DFT results

Calculations on r-boron nitride in R3m (-2% uniaxial deformation along [11-20]) with r²SCAN+rVV10 yield an average transverse strain of 0.186 %.
With PET-MAD-S 1.6 (machine-learned potential), we obtain for NbPS in Immm a formation energy of -1.0 eV per atom.
With DFT-LDA, we obtain for NbSeS in Pm (remark: doubtful: it includes the strain energy of another functional's geometry) an alloy formation enthalpy from the R3m parent compounds NbSe2 and NbS2 of -0.750 meV/atom.
Calculations on InSbS2Se in P2_1/m with rVV10 yield a computed band gap of 0.9 eV.
Calculations on MoIrNiZn in I-4m2 with DFT (r2SCAN) yield a formation energy of -0.1 eV per atom.
With hybrid DFT (HSE06), we obtain for spinel magnesium orthogermanate (under biaxial strain of +2% in the (001) plane) a computed band gap of 5.0 eV. As measured, Mg2GeO4 (spinel, Fd-3m) has an optical gap of 5.1 eV (film, spectroscopic ellipsometry).
Calculations on CsRbLiBi in P2_1/m with DFT (PBEsol) (remark: doubtful) yield a harmonic mean of the directional hole effective masses of 1.527 m_e.
With DFT (PBEsol), we obtain for CoPdO2 in R-3m (on the lattice of RhPdO2) (remark: doubtful: two programs disagree under PBEsol) a bare c-axis plasma frequency ωp,c of 0.810 eV and a ρλ figure of merit for c-axis transport of 97.18 10⁻¹⁶ Ω m². As measured, CoPdO2 (R-3m) has a plasma energy of 0.285 eV (along c, at room temperature, from a fit to reflectance spectra, on a single crystal).
With DFT (PBEsol), we obtain for ZnCd2Se3 in P3m1 a lowest optical phonon frequency at Γ (imaginary shown as negative) of 22.96 cm⁻¹.
With MS-PBEl, we obtain for Cu2HgSnSe3Te in Cm (under biaxial strain of -1.5% in the (010) plane) a computed band gap of 0.0 eV.
With DFT-LDA, we obtain for In3GaAsSb3 in R3m a computed band gap of 0.0 eV.
Calculations on MgZn2O3 in Imm2 with optB86b-vdW yield a relative total energy (P-3m1 phase taken as zero) of -22.90 meV/atom.
With PET-OMat-S (machine-learned potential), we obtain for IrNiSi4 in R-3m (remark: without LO-TO splitting) an ω_max(Γ) of 389 cm⁻¹.
Calculations on TiMo2RuN2 in Imm2 with DFT-LDA (remark: doubtful: it includes the strain energy of another functional's geometry) yield a formation energy of -0.7 eV per atom.
With DFT (PBEsol), we obtain for manganese gallate (MnGa2O4) in I-4 an elastic stiffness constant C44 of 45.52 GPa, a max. Γ phonon freq. (computed cell) of 692.6 cm⁻¹, a VRH Poisson's ratio of 0.360, a polycrystalline longitudinal elastic wave velocity vl of 5.255 km/s, an isotropic aggregate VS of 2.457 km/s and a θD^el of 346.9 K.
With r²SCAN+D3(BJ)-ATM, we obtain for KAlSnO4 in I-4 a lowest optical phonon frequency at Γ (imaginary shown as negative) of 103.5 cm⁻¹, a relative permittivity εr (electronic contribution, averaged over directions) of 2.629, a directionally averaged long-wavelength refractive index of 1.621 and an optical birefringence (extraordinary minus ordinary) of -0.015.